Simulation summary

Sr2CrTiO6 (space group C2/m, no. 12) was studied in r²SCAN+U, where its stiffness coefficient c46 equals 0.7 GPa. Within r2SCAN, K2Cd2O3 (space group P2_1/c, no. 14) is found to have a stiffness coefficient c44 of 19.2 GPa, a stiffness coefficient c55 of 14.2 GPa, a stiffness coefficient c66 of 18.9 GPa, a stiffness coefficient c15 of 1.5 GPa, a stiffness coefficient c25 of -4.5 GPa and a stiffness coefficient c35 of 3.7 GPa. CoCuSn4 (space group P4/mmm, no. 123) was studied in r2SCAN, where its stiffness coefficient c11 equals 124 GPa, its stiffness coefficient c12 equals 67.4 GPa, its stiffness coefficient c13 equals 47.3 GPa, its stiffness coefficient c33 equals 135 GPa, its stiffness coefficient c44 equals 31.6 GPa and its stiffness coefficient c66 equals 44.9 GPa. Within r²SCAN+rVV10, La6SnP2Te3 (space group C2/m) is found to have a stiffness coefficient c46 of -9.9 GPa. CaMgVO4F (space group C2/c, no. 15) was studied in r2SCAN (remark: elastically unstable), where its stiffness coefficient c44 equals 17.1 GPa, its stiffness coefficient c55 equals 52.5 GPa, its stiffness coefficient c66 equals 28.2 GPa, its stiffness coefficient c15 equals 31.0 GPa, its stiffness coefficient c25 equals -3.7 GPa and its stiffness coefficient c35 equals -5.7 GPa. Within r2SCAN, Rb2TcH9 (space group P-62m, no. 189) is found to have a stiffness coefficient c11 of 26.9 GPa, a stiffness coefficient c12 of 14.1 GPa, a stiffness coefficient c13 of 11.7 GPa, a stiffness coefficient c33 of 24.7 GPa and a stiffness coefficient c44 of 8.0 GPa. Within r²SCAN+rVV10, C9H9ClN2O2 (space group P-1, no. 2) is found to have a stiffness coefficient c11 of 18.9 GPa, a stiffness coefficient c12 of 5.4 GPa, a stiffness coefficient c13 of 10.1 GPa, a stiffness coefficient c22 of 36.5 GPa, a stiffness coefficient c23 of 8.9 GPa and a stiffness coefficient c33 of 39.5 GPa. Within r2SCAN, Nb2AlSb3 (space group P-4m2, no. 115) is found to have a stiffness coefficient c11 of 215 GPa, a stiffness coefficient c12 of 81.2 GPa, a stiffness coefficient c13 of 59.6 GPa, a stiffness coefficient c33 of 269 GPa, a stiffness coefficient c44 of 76.9 GPa and a stiffness coefficient c66 of 113 GPa. SrSnO3 (space group Imma) was studied in r2SCAN, where its stiffness coefficient c44 equals 82.1 GPa, its stiffness coefficient c55 equals 49.9 GPa and its stiffness coefficient c66 equals 54.6 GPa. RbCO3 (space group C2/c) was studied in r2SCAN, where its stiffness coefficient c11 equals 26.3 GPa, its stiffness coefficient c12 equals 20.0 GPa, its stiffness coefficient c13 equals 21.0 GPa, its stiffness coefficient c22 equals 60.4 GPa, its stiffness coefficient c23 equals 21.2 GPa and its stiffness coefficient c33 equals 56.1 GPa. Within r²SCAN+U, La2MgVO6 (space group P2_1/c, no. 14) is found to have a stiffness coefficient c44 of 84.1 GPa, a stiffness coefficient c55 of 88.8 GPa, a stiffness coefficient c66 of 81.6 GPa, a stiffness coefficient c15 of -8.3 GPa, a stiffness coefficient c25 of 3.1 GPa and a stiffness coefficient c35 of -0.2 GPa. La2NiPtZn4 (space group Amm2, no. 38) was studied in r2SCAN, where its stiffness coefficient c44 equals 23.3 GPa, its stiffness coefficient c55 equals 33.3 GPa and its stiffness coefficient c66 equals 60.7 GPa. Within r2SCAN, KCd(OCN)3 (space group Pnma) is found to have a stiffness coefficient c44 of 1.6 GPa, a stiffness coefficient c55 of 10.1 GPa and a stiffness coefficient c66 of 10.2 GPa. LiLa2FeO6 (space group R-3) was studied in r²SCAN+U, where its stiffness coefficient c11 equals 190 GPa, its stiffness coefficient c12 equals 87.1 GPa, its stiffness coefficient c13 equals 86.5 GPa, its stiffness coefficient c33 equals 268 GPa, its stiffness coefficient c44 equals 80.8 GPa and its stiffness coefficient c14 equals 9.4 GPa. Within r2SCAN, Cr (space group Im-3m) is found to have a stiffness coefficient c11 of 305 GPa, a stiffness coefficient c12 of 9.1 GPa and a stiffness coefficient c44 of 108 GPa. In experiments on it, the C11 is 339.8 GPa (bcc, 298 K), the C12 is 67.8 GPa (single crystal, 300 K) and the C44 is 100.8 GPa (single crystal, 300 K). Within r2SCAN, Zr3TiBi2 (space group Immm) is found to have a stiffness coefficient c44 of 9.5 GPa, a stiffness coefficient c55 of 13.9 GPa and a stiffness coefficient c66 of 95.9 GPa.